[DFT-r2SCAN] Hf₄PtSe₆Te₄ in P3m1, #156: N(E) within ~0.4 eV of E_F = 0.154 states/eV per atom
[DFT-r2SCAN] SSb₄Sc₅ in Immm, #71: heat of formation = -1.28 eV/atom
[DFT-r2SCAN] ZnGa3AsTe4 in P1, on the lattice of ZnIn3AsTe4: mean NN distance = 2.609 Å, average of the 4 shortest interatomic distances from the Ga site = 2.675 Å
[PET-OMAD-S (machine-learned potential)] W₃Zr in Immm, #71: incompressibility = 219 GPa
[MACE-MPA-0 (machine-learned potential)] FeNi₆Sn in P4/mmm, #123: cell volume per atom = 12.0 Å3/atom
[DFT-r2SCAN] Co8Fe4AlSi3 in Pm-3m, +1.5% biaxial strain in the (001) plane: net magnetization = 1.44 μB per atom
[PET-OMat-S (machine-learned potential)] Ni₆PdPt in Fm3̄m, #225: incompressibility = 197 GPa
[WC] IrPt2NiAl4 in Cmmm: N(E) within ~0.2 eV of E_F = 0.348 states/eV per atom
[DFT-HSE06] C₂₆H₁₈N₄Ni in Cmc2₁, #36: calculated E_g^dir = 2.227 eV, directionally averaged hole effective mass (harmonic mean) = 2.380 m0
[GFN1-xTB (tight binding)] ordered Ga₀.₄Al₀.₆P in Cm, #8, +1.5% [100] uniaxial strain: cell volume per atom = 22.0 Å3/atom
[HSE06+D3] C₄H₃N₃ in Pc, #7, +4.5% [001] uniaxial strain: avg. transverse strain ε_T = -1.429 %
[DFT-r2SCAN] HfTaNbWC4 in Cm, -0.5% uniaxial strain along [001]: longest Ta–neighbour distance in the first coordination sphere = 2.248 Å, avg. transverse strain ε_T = 0.118 %
[SevenNet-0 (machine-learned potential)] lead orthosilicate (Pb₂SiO₄) in Pnma, #62: cell volume per atom = 16.2 Å3/atom; vs experiment: Pb2SiO4 (C2): volume = 16.01 Å³/atom (diffraction)
[DFT-HSE06] LiMg₈Pd₂Pt₄Zn in P2/m, #10: cell volume per atom = 16.0 Å3/atom
[r²SCAN+D3(BJ)] C₁₈H₈N₄O₂ in C2/m, #12, +1% [100] uniaxial strain (remark: doubtful): electron band mass = 1.45 m0
[DFT-PBEsol] Ga₄Mn₈Ta₃Ti in Pm3̄m, #221, at the lattice parameters of Ta₃TiMn₈Al₄: mean NN distance = 2.560 Å, average of the 8 shortest interatomic distances from the Ga site = 2.566 Å
[PET-OMat-S (machine-learned potential)] Ag₇Au₂ in I4/mmm, #139: cell volume per atom = 17.8 Å3/atom
[DFT-PBEsol] beta-aluminum titanate, -1% [001] uniaxial strain: electron band mass = 2.53 m0
[PET-OMAD-S (machine-learned potential)] Si₂TiZr₂ in P4/mbm, #127 (remark: without LO-TO splitting): top zone-centre optical mode = 414 cm-1
[MS2] LiVIrAl in F-43m: heat of formation = -0.57 eV/atom
[MACE-MPA-0 (machine-learned potential)] Al₂HgO₄ in P4̄2m, #111 (remark: without LO-TO splitting): top zone-centre optical mode = 690 cm-1
[TASK] uranium antimonide (USb) in Fm3̄m, #225: net magnetization = 1.44 μB per atom
[vdW-DF-C09] anatase titanium dioxide: total-energy difference E − E_Pbcn = 27.33 meV per atom
[GW (G₀W₀@PBEsol)] ruthenium monosilicide (RuSi) in P6₃/mmc, #194: calculated VBM–CBM gap = 0.00 eV; vs experiment: RuSi (P213): band gap = 0.26 eV (electrical transport)